DFT results

## I3 La1 (Cmcm)
DD-RSH-CAM results
computed band gap: 3.2 eV
experiment: band gap 3.3 eV

## cubic FeS2
HSE06 hybrid DFT results
computed band gap: 2.3 eV

## Ge2 O8 Ta1 Y1 (I-4m2)
DD-RSH-CAM results
computed band gap: 6.7 eV

## SrRuIrGa2 (I-4m2)
HSE06 hybrid DFT results
computed band gap: 0.0 eV